Simulation summary

1. cesium thallium gallium fluoride (Cs2TlGaF6) in Fm-3m: HSE06 hybrid DFT atomic volume 20 A^3/atom
2. iron vanadium sulfide (Fe3VS4) in Cc: r²SCAN+rVV10 calculated electronic band gap 0.4 eV
3. potassium platinum selenide (K2Pt3Se4) in Fmmm: r2SCAN meta-GGA magnetic moment 0.0 μB per atom
4. copper vanadium fluoride (CuVF6) in P4/mmm: r²SCAN+U magnetic moment 0.0 μB per atom
5. cubic Cu2S: r²SCAN+rVV10 atomic volume 14 A^3/atom; vs experiment: Cu2S (P43212): volume 15.02 Å³/atom (diffraction)
6. thorium tantalum nitride (ThTaN3) in Pnma, species: O2: r2SCAN meta-GGA −ΔE_rxn for O2 uptake 7.42 eV per molecule, first-step O2 uptake by mass 7.0 %
7. rubidium titanium fluoride (RbTiF3) in Pm-3m: r2SCAN meta-GGA magnetic moment 0.0 μB per atom
8. Ag2SnTe2Se in Cm: HSE06 hybrid DFT magnetic moment 0.0 μB per atom
9. NaPF6 in I4/m: r2SCAN meta-GGA enthalpy of formation -3.0 eV atom⁻¹
10. Zn(SCN)2 in I-4: r2SCAN meta-GGA enthalpy of formation 0.0 eV atom⁻¹
11. rhenium iridium beryllium silicide (ReIr4Be4Si) in R3m: r2SCAN meta-GGA enthalpy of formation -0.5 eV atom⁻¹
12. NiTi2Te4 in C2/m: DFT (PBE) atomic volume 23 A^3/atom
13. KCrI2F2 in P-62m: r²SCAN+U atomic volume 27 A^3/atom
14. strontium silicide (Sr2Si) in P-62m: DFT (PBE) magnetic moment 0.0 μB per atom
15. RbAlGe2O6 in C2: r²SCAN+rVV10 magnetic moment 0.0 μB per atom
16. scandium niobium oxide (ScNbO4) in Pnc2: r2SCAN meta-GGA calculated electronic band gap 3.8 eV; vs experiment: ScNbO4 (monoclinic wolframite-type, P2/c): band gap 4.8 eV (powder, UV-vis diffuse reflectance)
17. Li(NH3)Cl in Pmn2_1: r²SCAN+rVV10 calculated band gap Eg of an isolated single layer 5.13 eV
18. Ti2MnSi2 in P4/mbm: r2SCAN meta-GGA largest atomic magnetic moment 3.13 μB, μ_0M_s 0.34 T, absolute value of the spin polarization at EF 12 %, energetic preference for ferromagnetism over the lowest-lying alternative ordering 83 meV per magnetic atom
19. Pa2W2O11 in Cmm2: HSE06 hybrid DFT calculated electronic band gap 4.0 eV
20. lithium manganese iron sulfide (LiMn3Fe2S6) in C2, transition: Curie: r²SCAN linear response, Monte Carlo Curie temperature from linear-response exchange parameters 451 K
21. CaSiO2(OH)2 in I4cm: r²SCAN+rVV10 calculated min. direct gap 5.26 eV
22. Cs2ThF6 in P-3: DFT (PBEsol) atomic volume 22 A^3/atom
23. BaHgSe2 in Pbcm: r²SCAN+rVV10 calculated electronic band gap 1.1 eV; vs experiment: BaHgSe2 (Pmc21): band gap 1.56 eV (optical diffuse reflectance spectroscopy)
24. rubidium neodymium copper sulfide (RbNd2CuS4) in Cmcm: r2SCAN meta-GGA enthalpy of formation -1.9 eV atom⁻¹